As measured, unstrained BaZrO3 (Pm-3m) has an electronic permittivity of 4. DFT (r2SCAN) predicts that cubic BZO in Pm-3m, no. 221 (+2% uniaxial deformation along [001], cell otherwise fixed) has a min. optical phonon freq. at Γ (imag. as negative) of 77.86 1/cm, a mean electronic dielectric constant ε∞ of 4.482, a polarization-averaged long-wavelength refractive index of 2.117 and a birefringence (ne − no) of -0.007. hybrid DFT (HSE06) gives NaAuBaTeSe in P2 (-2.4% uniaxial strain along [010]) a calculated smallest direct gap of 3.072 eV. MACE-MPA-0 (machine-learned potential) gives Co9 Ir1 Ni2 in P-62m, no. 189 a modulus of rigidity (Hill average) of 97.08 GPa, an isotropic Young's modulus in the Voigt–Reuss–Hill (VRH) scheme of 253.2 GPa, a maximum zone-centre phonon frequency ω_max of the modelled cell of 253.7 1/cm, a ΔE_mix vs. P-6m2 Co3Ni and P-6m2 Co3Ir of -16.56 meV per atom, a Poisson's ratio (Voigt–Reuss–Hill average) of 0.304 and a polycrystalline P-wave velocity of 5.778 km s⁻¹. hybrid DFT (HSE06) predicts that In2GaAlSb2AsP in Cm has an electron band mass of 0.07 m_0. MS-PBEl gives Ga3NAs2 in P3m1 (at 6 GPa) a DOS within ~0.2 eV of EF of 0.086 states/eV per atom. SG4 predicts that In1 Mg2 Na1 Se4 in Cm, no. 8 has an atomic volume of 27 Å³/atom. hybrid DFT (HSE06) gives dititanium nitride in Pmmn, no. 59 a DOS within ~0.2 eV of EF of 0.514 states/eV per atom. PET-MAD-S 1.6 (machine-learned potential) gives Pd3 Ta1 Ti4 in P4/mmm, no. 123 a min. optical phonon freq. at Γ (imag. as negative) of 55.81 1/cm. DFT (PBEsol) predicts that B2 Cr1 V1 in Amm2, no. 38 (2.5 GPa) has a DOS within ~0.2 eV of EF of 0.542 states/eV per atom and an avg. Fermi velocity vF of 3.557 10⁵ m/s. MS1 gives Se6 Sn2 Ti1 in C2/m, no. 12 (remark: doubtful: the gap is so narrow that the bands may be crossed or inverted) a calculated smallest direct gap of 0.538 eV. mBEEF gives HfTa3Si2 in Fmm2 a DOS within ~0.4 eV of EF of 0.536 states/eV per atom. DFT-LDA gives CrNi5 in Cmmm a magnetic moment of 0.2 Bohr magnetons per atom. hybrid DFT (HSE06) gives CsSnO6I in P312 a ΔHf of -1.0 eV atom⁻¹. rVV10 predicts that S3 Se1 Zr2 in Pm, no. 6 has a ΔHf of -1.4 eV atom⁻¹. DFT (r2SCAN) predicts that MgS2 in Pa-3 (-2% biaxial strain in the (001) plane) has a min. optical phonon freq. at Γ (imag. as negative) of 124.7 1/cm, a mean κ_lat (T = 300 K) of 12.42 W/(m K) and an average lattice thermal conductivity of the isotopically pure crystal at 300 K of 12.73 W/(m K). As measured, Pt3 Zn1 (Pm-3m) has a volume of 14.75 Å³/atom (diffraction). DFT-LDA gives Pt3 Zn1 in I4/mmm, no. 139 an atomic volume of 14 Å³/atom. hybrid DFT (HSE06) predicts that Bi1 In1 Pd1 in P6_3mc, no. 186 has an elastic constant C33 of 92.54 GPa, an elastic constant C44 of 15.07 GPa, a Poisson's ratio (Voigt–Reuss–Hill average) of 0.398, a polycrystalline P-wave velocity of 2.961 km s⁻¹, a transverse acoustic velocity vT in polycrystalline form of 1.219 km s⁻¹ and a θD from elastic constants of 141.9 K. DFT (PBEsol) predicts that Zn3HgS4 in Cmmm has a calculated energy gap of 0.0 eV. r²SCAN+D3(BJ) predicts that Br2 Cd1 I2 Pb1 in C2/m, no. 12 has a ΔHf of -1.1 eV atom⁻¹. HSEsol gives Al1 As1 B3 Sb3 in R3m, no. 160 (in the B3AlPSb3 lattice) a calculated energy gap of 0.0 eV. SCAN+rVV10 predicts that Ca1 O3 Pd1 in P6_322, no. 182 (remark: doubtful) has a direction-averaged hole mass mh (harmonic mean) of 3.048 m_0. hybrid DFT (HSE06) gives Re4 S4 Se1 Te3 in R3m, no. 160 (+1% (0001) biaxial strain, out-of-plane dimension fixed) a calculated energy gap of 0.5 eV. DFT-LDA gives O1 Sn2 Zr6 in P-3m1, no. 164 (remark: doubtful: it includes the strain energy of another functional's geometry) a ΔHf of -1.0 eV atom⁻¹. rMS-RPBEl gives Pd3 Rb2 Se4 in Fmmm, no. 69 an atomic volume of 31 Å³/atom.